First-principles data

NaFeTiS4 [Cm] (at 2.5 GPa) was studied in DFT-PBEsol (remark: without LO-TO splitting), where its top zone-centre optical mode equals 453 1/cm. Within MS1, Co4SbAs3S4 [#1] is found to have an E_f of -0.5 eV atom⁻¹. Mn3Co4Si [#139] was studied in PBEsol+DMFT, where its largest screened d-shell local moment in the paramagnetic phase equals 3.346 μB and its highest instantaneous on-site magnetic moment of the d electrons equals 3.548 μB. TaPd [P4/mmm] was studied in DFT (LDA), where its lowest zone-center optical phonon frequency (negative if imaginary) equals 133.2 1/cm. BaS3 [#41] was studied in hybrid DFT (HSE06), where its volume per atom equals 29 Å3/atom. Measurements on BaS3 (P21212) find a volume of 24.16 Å³/atom (diffraction). DyNi2O6 [#162] was studied in PBEsol+U (remark: doubtful: the gap is so narrow that the bands may be inverted), where its hole conductivity effective mass (directional harmonic mean) equals 2.173 m_e. NaLuRuH6 [#216] was studied in HISS+SOC, where its computed E_g equals 4.7 eV. Ag4Br2I3Cl3 [#8] was studied in r2SCAN+D3(BJ), where its average distance d_avg from Cl to the 2 nearest atoms equals 2.516 Å and its average distance d_avg from I to the 2 nearest atoms equals 2.748 Å. Within DFT-PBEsol, MgZnCd2Te4 [#8] ((010) biaxial strain, ε = -1.5%) is found to have a lowest zone-center optical phonon frequency (negative if imaginary) of 28.42 1/cm. Within PET-OMat-S (machine-learned potential), Cd2Be2SeTe3 [P3m1] is found to have a volume per atom of 28 Å3/atom. Within DFT-PBEsol, Ir5Cd [#123] (cell parameters taken from Pt5Cd) (remark: without LO-TO splitting) is found to have a top zone-centre optical mode of 188 1/cm. alpha-Sn [Fd-3m] was studied in vdW-DF3-opt2, where its mean density of states in a window of roughly ±0.2 eV centred on E_F equals 0.083 states/eV per atom.